With vdW-DF-C09, we obtain for Si5C3 (P-4m2) (at 6 GPa) a volume of 11.7 Å³ per atom.
Calculations on Ti$_{3}$ZrGe$_{2}$ (Fmm2) (+2.4% uniaxial strain along [100]) with DFT (r2SCAN) yield a volume of 17.4 Å³ per atom.
Experimentally, NiGe (Pnma) has a volume of 13.40 Å³/atom (diffraction). With BEEF-vdW, we obtain for NiGe (I4/mmm) a volume of 14.6 Å³ per atom.
With PET-MAD-S 1.6 (machine-learned potential), we obtain for Pd2Au3AgIn3 (P-62m) (at 5 GPa) a volume of 17.5 Å³ per atom.